LDA predicts that the (101) surface of tetragonal Zr2Fe (I4/mcm, #140) (film thickness 8.3 Å) has a calculated E_gap of 0.00 eV. When bulk Zr2Fe (I4/mcm) is measured, the band gap is 0 eV (a metal, no gap). PBE0@PBE gives a (001) surface slab of ZnP2 (zinc diphosphide) (thickness: approx. 14 Å) a calculated E_gap of 2.90 eV. PBE+D3 predicts that the (10-10) surface of trigonal MgZn5O6 (P31m, #157) (film thickness 4.9 Å) has a calculated E_gap of 1.96 eV. HSE06 predicts that orthorhombic MgCdHgTe3 (Imm2, #44) has a calculated E_gap of 1.53 eV. r2SCAN+D3(BJ) predicts that a sheet of 3R-MoS2 (R3m) (1 layer) has a calculated E_gap of 1.78 eV. HSE06@PBE gives the (001) surface of monoclinic ZrO2 (P21/c) (5.2 Å film) a calculated E_gap of 5.90 eV. Measurements on bulk ZrO2 (P21/c) find a band gap of 5.5 eV. HSE06@PBE gives the (100) surface of orthorhombic Ge2Si (Imma, #74) (H-capped slab of thickness 7.9 Å) a calculated E_gap of 1.87 eV. WC predicts that the (111) surface of NiSi2 (Fm-3m) (15.7 Å film) has a calculated E_gap of 0.00 eV.